## cubic perovskite NbBaO$_{3}$ [Pm-3m, cubic]
LAK results
volume: 14.5 Å³ per atom
experiment: volume 13.18 Å³/atom (diffraction)

## rhombohedral β-CuCNS
SCAN results
energy of formation: 0.12 eV per atom

## UAu2Si2 [I4/mmm]
optB88-vdW results
density of states within about 0.4 eV of the Fermi level: 1.271 states/eV per atom
largest spin moment on one atom: 2.377 μB
experiment: ordered moment 0.9 μB (tetragonal ThCr2Si2 type, single crystal, for U, 2 K, single-crystal neutron diffraction with bulk magnetization)

## SnIn$_{2}$CdAs$_{3}$P [Cc, monoclinic]
r2SCAN meta-GGA results
volume: 27.7 Å³ per atom

## ZrBi$_{2}$Cu$_{2}$O$_{4}$SeS [Cmcm, orthorhombic]
DFT (PBEsol) results
mean electron mass: 0.22 electron masses

## AlPt$_{2}$Pd$_{2}$ [I4/mmm, tetragonal], uniaxial strain ∥ [100]: +2%
r2SCAN meta-GGA results
density of states within about 0.2 eV of the Fermi level: 0.935 states/eV per atom
energy relative to the unstrained cell: 2.225 meV/atom
uniaxial stress, positive in tension: 2.190 GPa

## Be$_{3}$Pb$_{3}$S$_{2}$Se$_{4}$ [Cm, monoclinic]
HSE06 hybrid DFT results
theoretical band gap: 1.61 eV

## CoF6Na2 [Fm-3m]
DFT-LDA results
theoretical band gap: 0.00 eV

## Ga$_{2}$Se$_{2}$Te [I4$_{1}$md, tetragonal], ε$_{biax}$ = +1.5% in the (001) plane
HSE06 hybrid DFT results
theoretical smallest direct gap: 2.642 eV
energy relative to the unstrained cell: 2.188 meV/atom
mean in-plane stress, positive in tension: 0.893 GPa

## Ag$_{2}$Au$_{4}$Y [I4/mmm, tetragonal], ε$_{biax}$ = -2% in the (001) plane
r2SCAN meta-GGA results
volume: 19.0 Å³ per atom

## L10 CoNi [P4/mmm], started as P4/mmm
DFT (PBEsol) results
lattice constant a: 2.422 Å
lattice constant c: 3.535 Å
density: 9.418 g/cm³
mean distance to the nearest neighbour: 2.422 Å
shortest distance from Ni to another atom: 2.422 Å

## SrCa3Cu4 [P3m1], +2% uniaxial strain along [1-100]
BEEF-vdW results
theoretical band gap: 0.00 eV

## Al$_{5}$RhCo [R3m, rhombohedral]
DFT (PBEsol) results
volume: 14.3 Å³ per atom

## AgPd2Zn [P4/mmm], started as Cmmm
DFT (PBEsol) results
density of states within about 0.2 eV of the Fermi level: 0.194 states/eV per atom
mean Fermi velocity: 7.548 10⁵ m/s
energy relative to the Fm-3m structure: 9.31 meV/atom
Poisson's ratio (Hill average): 0.374
longitudinal speed of sound in a polycrystal: 4.488 km/s
transverse speed of sound in a polycrystal: 2.010 km/s

## Mg2FePN4 [Fmm2]
r2SCAN meta-GGA results
largest spin moment on one atom: 3.834 μB

## NiPd$_{2}$Ti$_{5}$Si$_{8}$ [Pm, monoclinic], ε$_{biax}$ = +1% in the (001) plane
r2SCAN meta-GGA results
longest distance from Ni to its first shell of neighbours: 2.502 Å
strain normal to the (001) plane: -0.857 %

## HfZrNiCo [F-43m]
r2SCAN meta-GGA results
remark: doubtful: a missing or small moment may come from starting with too little spin, or none
elastic constant C44: 43.48 GPa

## aluminium sulfide (Al$_{2}$S$_{3}$) [I4$_{1}$md, tetragonal]
r2SCAN meta-GGA results
hole mass (harmonic mean over directions): 0.866 m_e
shear modulus (Hill average): 22.26 GPa
Young's modulus (Hill average): 55.06 GPa
elastic constant C11: 88.26 GPa
elastic constant C12: 12.25 GPa

## H6VO3F3 [R3m], at 6 GPa
PET-OMat-S+D3(BJ) (machine-learned potential) results
volume: 8.2 Å³ per atom

## Pb5HgSe3Te3 [P3m1]
DFT-LDA results
remark: doubtful: it includes the strain energy of another functional's geometry
energy of formation: -0.35 eV per atom

## MoV$_{2}$O$_{8}$ [Cmm2, orthorhombic], ε$_{biax}$ = +1% in the (010) plane
r2SCAN meta-GGA results
lattice constant a: 3.692 Å
lattice constant b: 19.11 Å
lattice constant c: 4.113 Å
density: 3.730 g/cm³
mean distance to the nearest neighbour: 1.732 Å
shortest distance from V to its first shell of neighbours: 1.597 Å
experiment: MoV2O8 (Cmm2): a = 3.62, b = 19.4, c = 4.13 Å (diffraction, on the paper's own axes)

## Fe$_{2}$SrO$_{6}$ [P6$_{3}$/mcm, hexagonal]
MACE-MPA-0 (machine-learned potential) results
remark: not the ground state
shear modulus (Hill average): 32.53 GPa
Young's modulus (Hill average): 85.24 GPa
elastic constant C11: 151.6 GPa
elastic constant C12: 77.73 GPa
elastic constant C13: 39.18 GPa
elastic constant C33: 93.40 GPa

## ZnCd$_{2}$MgTe$_{4}$ [R3m, rhombohedral]
DFT (PBEsol) results
energy of formation: -0.48 eV per atom

## MnGaAl2 [I4/mmm]
DFT (PBEsol) results
energy of formation: -0.17 eV per atom

## 2H delafossite cuprous chromite, ε$_{biax}$ = -1.5% in the (0001) plane
r2SCAN meta-GGA results
largest spin moment on one atom: 2.731 μB
experiment: unstrained CuCrO2 (R-3m): ordered moment 2.8 μB (single crystal, for Cr, 5 K, neutron diffraction)

## BaCuNiF6 [C2]
PBEsol+U results
remark: doubtful: the run may have ended in a false, metastable or unconverged electronic or spin state
net moment: 0.22 μB per atom

## Ge3Si4C3 [R3m], at 6 GPa
GFN1-xTB (tight binding) results
density of states within about 0.2 eV of the Fermi level: 0.140 states/eV per atom

## Hg$_{2}$SiSe$_{4}$ [I-42m, tetragonal]
DFT (PBEsol) results
shear modulus (Hill average): 13.69 GPa
Young's modulus (Hill average): 35.68 GPa
elastic constant C11: 42.59 GPa
elastic constant C12: 18.78 GPa
elastic constant C13: 26.86 GPa

## Al$_{6}$AuNiPt$_{2}$ [P3m1, trigonal]
r2SCAN+rVV10 results
volume: 15.5 Å³ per atom

## Bi$_{2}$LaO$_{4}$Cl [P4/mmm, tetragonal], ε$_{biax}$ = -0.5% in the (001) plane
HSE06 hybrid DFT results
onset of strong absorption (10 per μm): 4.317 eV
reflectance at 589 nm: 15.48 %
refractive index at 589 nm: 2.297
extinction coefficient at 589 nm: 0.000
refractive index at 193 nm: 2.763
extinction coefficient at 193 nm: 1.262

## InFe$_{2}$Ti$_{2}$ [P4/mbm, tetragonal]
r2SCAN meta-GGA results
remark: doubtful
density: 6.860 g/cm³
mean distance to the nearest neighbour: 2.505 Å
lattice constant a: 7.037 Å
lattice constant c: 3.151 Å
mean distance from the Fe site to its 11 nearest neighbours: 2.718 Å

## NpAsTe [P4/nmm, tetragonal], uniaxial strain ∥ [001]: +2%
DFT (PBEsol) results
lattice constant a: 4.031 Å
lattice constant c: 8.868 Å
density: 10.13 g/cm³
mean distance to the nearest neighbour: 2.964 Å
shortest distance from As to its first shell of neighbours: 2.850 Å
longest distance from As to its first shell of neighbours: 2.987 Å
experiment: unstrained NpAsTe (ZrSiS type, P4/nmm): a = 4.23, c = 8.982 Å